{"formula": "Al1 B2 N3", "sg": "Cm", "case": "under 4 GPa pressure", "xc": "mBJ", "remark": "doubtful", "hole mass (harmonic mean over directions) [m_e]": 1.141}
{"formula": "Al4 In2 N3 Sb3", "sg": "P3m1", "xc": "LDA", "calculated band gap [eV]": 0.00}
{"formula": "As1 Bi1 Ga1 In1", "sg": "R3m", "xc": "PBE", "lowest optical phonon at the zone centre (negative if imaginary) [cm⁻¹]": 35.77}
{"formula": "C2 Ta1 V1", "sg": "P4/mmm", "xc": "optB86b-vdW", "volume [Å³/atom]": 10.2}
{"formula": "4H-ZnS", "case": "starting from P63mc structure 2", "lab value": "band gap = 3.85 eV (4H)", "xc": "rev-vdW-DF2", "calculated band gap [eV]": 2.16}
{"formula": "Cu3Au-type PtCu3", "xc": "SevenNet-l3i5 (machine-learned potential)", "volume [Å³/atom]": 12.9}
{"formula": "Al1 Cu1 O6 Ti2", "sg": "R3", "case": "+2.4% (0001) biaxial strain, out-of-plane dimension fixed", "xc": "PBEsol", "remark": "doubtful", "static permittivity": 33.9}
{"formula": "polar orthorhombic HfO2", "sg": "Pca21", "case": "under uniaxial strain of -2% in the [100] direction", "lab value": "HfO2 (orthorhombic ferroelectric, Pca21): static permittivity = 30 (approximate value, polycrystalline film)", "xc": "PBEsol", "static permittivity": 20.8}
{"formula": "rock-salt YbSe", "sg": "Fm-3m", "case": "+2% (001) biaxial strain", "lab value": "unstrained YbSe (Fm-3m): volume = 22.67 Å³/atom (diffraction)", "xc": "PET-OMat-S+D3(BJ) (machine-learned potential)", "volume [Å³/atom]": 22.5}
{"formula": "GaAl3O6", "sg": "R3", "case": "+2% uniaxial strain along [11-20], other dimensions held", "xc": "PBEsol", "remark": "doubtful", "hole mass (harmonic mean over directions) [m_e]": 1.727}
{"formula": "Re2 Se7 Te1 Ti2", "sg": "Pm", "xc": "PBE+D3(BJ)", "density of states within about 0.4 eV of the Fermi level [states/eV per atom]": 0.463}
{"formula": "P1 W1", "sg": "Pnma", "case": "in the unit cell of FeP", "xc": "LDA (VWN)", "density of states within about 0.2 eV of the Fermi level [states/eV per atom]": 0.316}
{"formula": "Ge1 Sb2 Te4", "sg": "R-3m", "case": "under uniaxial strain of +2% in the [1-100] direction", "xc": "r²SCAN+rVV10", "remark": "doubtful", "density of states within about 0.2 eV of the Fermi level [states/eV per atom]": 0.329}
{"formula": "LaSc", "sg": "P4/mmm", "xc": "r2SCAN", "remark": "doubtful: it relaxed to a cell whose proportions differ from the given one's by over 8%", "volume [Å³/atom]": 30.9}
{"formula": "C2 Fe14 Gd2 Zn3", "sg": "C2/m", "xc": "PBE+U", "largest spin moment on one atom [μB]": 7.020}
{"formula": "AsSb3Se3Te3", "sg": "Cm", "xc": "PBE+D3(BJ)", "mean distance from the As site to its 5 nearest neighbours [Å]": 2.830}